Simulation summary

With mBEEF, we obtain for RhCo3Ni2Cu6 in I4/mmm, no. 139 (remark: doubtful: it includes the strain energy of another functional's geometry) a formation energy from the elements of 0.10 eV/atom. With vdW-DF, we obtain for Hf2Rh3 in I4/mmm, no. 139 a DOS within ~0.2 eV of EF of 0.584 states/eV per atom. Calculations on A15 V3Sn in Pm-3n (-2.4% uniaxial strain along [111]) with r²SCAN yield a DOS within ~0.2 eV of EF of 1.364 states/eV per atom, a strain energy of 1.473 meV/atom and a σ (uniaxial, tension positive) of -1.151 GPa. Calculations on Ni2Cu in P-3m1, no. 164 with LDA yield a magnetic moment of 0.28 μ_B/atom. Calculations on W2FePt9 in P4/mmm, no. 123 with r2SCAN-L (remark: doubtful) yield an average volume per atom of 15.5 Å3/atom. With AM05, we obtain for Mo4Cr3WMn4Al4 in P-43m, no. 215 a DOS within ~0.4 eV of EF of 0.852 states/eV per atom, a spin polarization ratio near the Fermi energy of -39.02 % and a largest atomic spin magnetic moment of 1.281 Bohr magnetons. Calculations on C8H5ClP4 in P-1, no. 2 with DSH+SOC yield a theoretical band gap Eg of 2.60 eV. Calculations on IrNi3SiGe in P-6m2 with PET-OMat-S (machine-learned potential) yield a formation energy from the elements of -0.28 eV/atom. Measurements on C3H5N3O4 (Cc) find a = 3.622, b = 17.385, c = 9.026 Å (single crystal, 173 K, single-crystal X-ray diffraction, on the paper's own axes). With r2SCAN+D3(BJ), we obtain for C3H5N3O4 in Cc, no. 9 a cell parameter along the b axis of 17.30 Å, a c of 8.987 Å, a D_calc of 1.784 g/cm3, an average nearest-neighbor distance of 1.125 Å, a β (conventional cell) of 90.19 ° and a smallest first-neighbour distance of hydrogen of 1.023 Å. With PBEsol, we obtain for Hg5SnSe4Te2 in Pm, no. 6 (at the lattice parameters of Pb5SnSe4Te2) a DOS within ~0.4 eV of EF of 0.442 states/eV per atom. With LDA, we obtain for ReRuFeAl in F-43m, no. 216 an average volume per atom of 12.7 Å3/atom. Calculations on Mg5TeSe4 in Immm, no. 71 (under biaxial strain of +2% in the (100) plane) with PBEsol yield a me* of 0.28 mₑ.